First-principles data

- CsBr3 (cesium bromide) in R-3m, rhombohedral: WC (remark: doubtful: it includes the strain energy of another functional's geometry) formation energy -1.11 eV/atom; vs lab value: CsBr3 (Pnma): formation enthalpy -432.6 kJ/mol (298.15 K, National Bureau of Standards evaluation of measurements)
- La4AlSbS2 in P2/m: r²SCAN electronic DOS in a window of about ±0.4 eV centered on the Fermi energy 0.524 states/eV per atom
- PbHfO3 in P21/m, (010) surface, 8.6 Å film: HSE06 average nearest-neighbor distance ⟨d_NN⟩ 2.104 Å, film thickness measured between the outermost atomic centers 7.604 Å, shortest interatomic contact 1.946 Å
- Al2GaP3 in C2/m: LAK electronic DOS in a window of about ±0.4 eV centered on the Fermi energy 0.338 states/eV per atom
- YAlSi (yttrium aluminum silicide), (110)-oriented film, roughly 7 angstroms thick, using the ordered phase's crystallographic axes: GGA-PBEsol a 5.741 Å, lattice constant b 14.43 Å, average nearest-neighbor distance ⟨d_NN⟩ 2.596 Å, thickness between the outermost atoms 5.711 Å
- AuSnAs (gold tin arsenide) in C2, monoclinic, (1 0 0) facet, 6.7-Å-thick slab: optB88-vdW specific surface energy 0.49 J/m^2
- intermetallic ZrIr2Zn in Fm-3m, cubic, (1 1 0) facet, 4.4-Å-thick slab: r²SCAN electronic DOS in a window of about ±0.2 eV centered on the Fermi energy 0.548 states/eV per atom
- K3Ag3As2 in R-3m: HSE06 single-crystal elastic constant C44 11.65 GPa, Poisson's ratio (Voigt–Reuss–Hill average) 0.310, polycrystalline longitudinal sound velocity 2.950 km s⁻¹, speed of sound (shear waves, polycrystal) 1.548 km s⁻¹, Debye temperature (elastic) 168.7 K
- Hg2ZnO3 (mercury zinc oxide) in Cmc2_1, orthorhombic, Va_Zn⁰ center, 36-atom supercell: HSE06 calculated energy gap between occupied and unoccupied states 0.137 eV, largest single-site spin moment (m_max) 0.540 Bohr magnetons
- Y2SnTe4 (yttrium tin telluride) in C2/m, monoclinic, (0 0 1) facet, 13.5-Å-thick slab: r2SCAN+D3(BJ)-ATM (remark: doubtful: it includes the strain energy of another functional's geometry) specific surface energy 0.97 J/m^2
- InAlSe3 (indium aluminum selenide) in R3m, rhombohedral, 2D sheet, 1-layer: HSE06+BSE E_B of the lowest-lying direct exciton 0.476 eV
- intermetallic Zr4IrPt7Ag4 in C2, monoclinic, dopants on mutually distant sites: r²SCAN electronic DOS in a window of about ±0.4 eV centered on the Fermi energy 0.361 states/eV per atom
- intermetallic Cu11Ga3 in Pm, monoclinic, In_Ga center (site 1 of 2), substituted fraction x = 1/6: r²SCAN a 4.455 Å, lattice constant b 4.226 Å, unit-cell edge length c 9.385 Å, average nearest-neighbor distance at the 12-coordinate dopant site 2.659 Å, ΔV/V (per-atom volumes) 2.042 %
- Nb2NiGe2 in C2/m, (100) surface, 17.1 Å film: HSE06 WF 4.26 eV
- intermetallic Ba2Sr2Ca3 in R-3m, rhombohedral, Hf_Ca center (next to 3 Ba, 1 Ca and 4 Sr), substituted fraction x = 1/12: HSE06 (remark: doubtful: it includes the strain energy of another functional's geometry) substitutional energy 2.58 eV
- TiRu2FeC (titanium ruthenium iron carbide) in C2/m, monoclinic: GGA-PBEsol cell volume per atom 11.8 Å^3/atom
- Ti5Pt4NiGe5 (titanium platinum nickel germanide) in Cm, monoclinic, Va_Ti⁰ center (site 1 of 5), 45 atoms per supercell, pure elements as reference: r2SCAN+rVV10 energy of formation 4.37 eV
- W4Mo2C3 (tungsten molybdenum carbide) in Cm, monoclinic, (0 1 0) facet, 9.0-Å-thick slab: GGA-PBEsol specific surface energy 3.52 J/m^2
- BaGaTaO5 (barium gallium tantalum oxide) in C2/c, monoclinic, (0 1 0) facet, 9.4-Å-thick slab: HSE06 calculated minimum direct band gap 2.865 eV
- CsNa2RbS4Zn2 in C2, monoclinic: B3PW91 (remark: doubtful: it includes the strain energy of another functional's geometry) mixing energy relative to CsNaZnS2 and RbNaZnS2 in the C2/c structure 2.007 meV per atom
- Cd4OSSe2 in Pc, monoclinic: HSE06 cell volume per atom 24.5 Å^3/atom
- intermetallic FeCo3 in I4/mmm, tetragonal: GGA-PBEsol a 3.489 Å, unit-cell edge length c 13.98 Å
- intermetallic Nb2Pt9Au in P4/mmm, tetragonal, Pt_Nb⁰ center, 24 atoms per supercell, pure elements as reference: r²SCAN energy of formation 3.36 eV
- In2Si2O7 in C2/m, Pd substituting for In, 1 in 6: r2SCAN+rVV10 cell spin magnetic moment 1 Bohr magnetons, largest single-site spin moment (m_max) 0.648 Bohr magnetons
- ClEuF in P4/nmm, tetragonal: HSE06 net magnetic moment μ 2.33 μ_B/atom
- tetragonal BaTiO3 in P4mm, neutral O vacancy (next to 1 Ti), 30-atom cell, from the pure elements: SCAN+rVV10 (remark: doubtful: it includes the strain energy of another functional's geometry) energy of formation 5.92 eV
- Hg8S6SeTe in Cm, monoclinic: HSE06 formation energy -0.24 eV/atom
- NbPtS2Se2 in Pm, monoclinic, 2D sheet, 1-layer: HSEsol (remark: doubtful) WF 5.15 eV
- intermetallic LaScPd6 in P4/mmm, tetragonal, Sc_Pd⁰ center (next to 8 Pd and 4 Sc), 32-atom supercell: optB86b-vdW electronic DOS in a window of about ±0.4 eV centered on the Fermi energy 0.244 states/eV per atom
- intermetallic MgCoZn12 in C2/m, monoclinic: LDA calculated energy gap 0.00 eV
- intermetallic Pd4Ag5 in I4/mmm, tetragonal, (0 0 1) facet, 4.0-Å-thick slab: LDA (remark: doubtful: the k-mesh, or the interpolation on it, may be too coarse) WF 5.02 eV
- intermetallic HfZr2Co3 in P-3m1, trigonal: r²SCAN (remark: doubtful) lowest zone-centre optic mode frequency (negative when imaginary) 79.96 cm-1